Within DFT-r2SCAN, Zr2SnO5 (P21/c) is found to have a total magnetic moment per atom of 0.00 μB per atom.
Within r2SCAN+rVV10, RbAg3TeSe (No. 12) is found to have a total magnetic moment per atom of 0.00 μB per atom.
Within r2SCAN, of the electrons alone, at long wavelengths, Rb2PbF6 (No. 164) is found to have an index of refraction of 1.500 and a linear birefringence of 0.025.
Within G0W0@r2SCAN (with r2SCAN's spin-orbit coupling added), CsMgAs (No. 129) is found to have a calculated smallest direct gap from G0W0 with spin-orbit coupling of 2.27 eV and a calculated energy difference between the lowest direct and fundamental quasiparticle gaps (G₀W₀ including spin–orbit coupling) of 0.06 eV.
Within DFT-r2SCAN, RbC4N3 (P-1) is found to have a V/N of 19.3 Å^3/atom.
Within PBEsol, at 300 K with vibrations, Li3Tl2Pb (No. 164) is found to have a mean atomic volume at T = 300 K from the PBEsol functional with lattice vibrations of 21.28 Å^3/atom.
Within r2SCAN, of the electrons alone, at long wavelengths, Li3SbS3 (R3m) is found to have an index of refraction of 2.221 and a linear birefringence of 0.145.
Within r2SCAN+rVV10, CaZnPCl (No. 186) is found to have a static relative permittivity of 10.4.
SrYCuAs2 (No. 160) was studied in DFT-r2SCAN, where its crystallographic density Dx equals 5.53 g/cm^3, its energy above the convex hull of competing phases equals 27 meV per atom, its cohesive energy of the solid equals 4.38 eV per atom and its density of states at the Fermi energy equals 0.10 per eV per atom.
Cs2SrHfO4 (No. 20) was studied in DFT-r2SCAN, where its crystallographic density Dx equals 5.00 g/cm^3 and its cohesive energy of the solid equals 5.31 eV per atom.
WSeBr4 (No. 2) was studied in DFT-HSE06, where its calculated smallest valence-to-conduction band separation at the same k-point equals 2.07 eV.
Rb2KBi (No. 194) was studied in DFT-HSE06, where its calculated smallest valence-to-conduction band separation at the same k-point equals 0.45 eV.
Within DFT-r2SCAN, Th2PtGe2 (No. 186) is found to have a calculated band gap Eg of 0.00 eV.
SrZnGeO4 (No. 82) was studied in a calculation of effective masses (r2SCAN on HSE06's structure, without spin-orbit coupling), where its average effective mass of holes equals 6.58 m_e, its electron effective mass for density of states calculations equals 0.39 m_e, its electron effective mass in the lightest direction equals 0.39 m_e, its electron effective mass in the heaviest direction equals 0.39 m_e, its interband spacing to the next-higher band at the electron band edge equals 3.10 eV and its DOS effective mass md* for holes equals 11.81 m_e.
CNCl (Pmmn) was studied in rev-vdW-DF2, where its V/N equals 19.8 Å^3/atom. Measurements on it find a volume of 21.63 Å³/atom (diffraction).
Within PBEsol, from the Fermi surface, Ni3P (R3) is found to have an average plasma frequency ωp of 1.65 eV.
Within DFT-r2SCAN, tetragonal MnCuAs is found to have a formation energy per atom of -0.24 eV per atom.
Within DFT-r2SCAN, LaTaON2 (No. 9) is found to have a V/N of 13.3 Å^3/atom.
SnSO4 (No. 62) was studied in DFT-HSE06, where its formation energy per atom equals -1.39 eV per atom.
Tl2AsF5 (No. 42) was studied in vdW-DF-cx, where its total magnetic moment per atom equals 0.00 μB per atom.
Within r2SCAN+rVV10, NaLiZnCl4 (No. 33) is found to have a formation energy per atom of -1.80 eV per atom.
beta-In2Se3 (No. 166) was studied in r2SCAN, of the electrons alone, at long wavelengths, where its linear birefringence equals 0.022 and its index of refraction equals 3.195.
As8O11 (No. 2) was studied in DFT-r2SCAN, where its crystallographic density Dx equals 3.98 g/cm^3, its energy above the convex hull of competing phases equals 46 meV per atom and its cohesive energy of the solid equals 4.03 eV per atom.
ScTe (P63/mmc) was studied in phonons alone in PBEsol, at 300 K, where its electronic mean free path ℓ at T = 300 K equals 5.5 nm.